With AM05, we obtain for NaLi₂BiI₆ in R3, #146 an energy of formation of -0.97 eV per atom.

Calculations on Cd₃Mg₂SeTe₄ in I-4m2, #119 with DFT-PBEsol yield a hole mass (harmonic mean over directions) of 0.253 m_e, a shear modulus (Hill average) of 13.60 GPa, a Young's modulus (Hill average) of 36.73 GPa, an elastic constant C11 of 64.42 GPa and an elastic constant C12 of 26.19 GPa.

With DFT-PBEsol, we obtain for Pb₃Ge₄ in R-3m, #166 a density of states within about 0.4 eV of the Fermi level of 0.186 states/eV per atom, a shear modulus (Hill average) of 20.37 GPa, a Young's modulus (Hill average) of 52.83 GPa, an elastic constant C11 of 73.60 GPa, an elastic constant C12 of 27.82 GPa and an elastic constant C13 of 27.23 GPa.

Calculations on TiTe₂ in P6₃mc, #186 with LDA (VWN) yield a density of states within about 0.2 eV of the Fermi level of 0.530 states/eV per atom.

With BEEF-vdW, we obtain for SrPbSO₆ in P312, #149 (remark: without LO-TO splitting) a top optical phonon of 661 cm⁻¹.

With DFT-r2SCAN, we obtain for AgCuZnSiTe₄ in I-4, #82 a hole mass (harmonic mean over directions) of 0.217 m_e and a highest zone-centre vibration of the computed cell of 324.5 cm⁻¹.

Calculations on Bi₂WO₆ in Aea2, #41 with DFT-PBEsol (remark: without LO-TO splitting) yield a top optical phonon of 970 cm⁻¹. In experiments on Bi2WO6 (orthorhombic Aurivillius, Pca21), the highest zone-centre phonon is 816 cm⁻¹ (powder, 300 K, Raman).

With DFT-r2SCAN, we obtain for V₄Ta in R-3m, #166 a density of states within about 0.2 eV of the Fermi level of 1.593 states/eV per atom, a Drude plasma energy (mean over directions) of 6.068 eV, a Drude plasma energy (in the basal plane) of 6.067 eV, a resistivity times mean free path, ρλ (mean over directions) of 5.155 10⁻¹⁶ Ω m², a resistivity times mean free path, ρλ (in the basal plane) of 5.150 10⁻¹⁶ Ω m² and a resistivity times mean free path, ρλ (along c) of 5.164 10⁻¹⁶ Ω m².

Calculations on Zn6SnO8 in Fm-3m with LC-ωPBE yield a computed band gap of 8.14 eV.

With DFT-PBEsol, we obtain for InGeP in Cm, #8 a density of states within about 0.2 eV of the Fermi level of 0.441 states/eV per atom and a mean Fermi velocity of 10.02 10⁵ m/s.

With DFT-r2SCAN, we obtain for MgAgZn2 in I-4m2 a bulk modulus of 78 GPa.

Calculations on I₄BrCl in P1, #1 with rVV10 (remark: doubtful) yield a hole mass (harmonic mean over directions) of 2.286 m_e.

With SevenNet-l3i5 (machine-learned potential), we obtain for MgZn5Se4Te2 in P31m a volume of 26.3 Å³ per atom.

Calculations on WSi in Amm2, #38 with DFT (LDA) yield a density of states within about 0.4 eV of the Fermi level of 0.355 states/eV per atom.

With BEEF-vdW, we obtain for Hg₂TeSe in Pmn2₁, #31 a volume of 35.6 Å³ per atom.

Calculations on Ca₂ScNbO₆ in Fm-3m, #225 with DFT-r2SCAN yield a volume of 12.8 Å³ per atom.